DFT results

In the lab, Cu2GeS3 (Cc) shows a band gap of 1.59 eV (exciton photoluminescence). Within HSE, monoclinic Cu2GeS3 (Cc) is found to have a computed min. direct gap of 1.23 eV.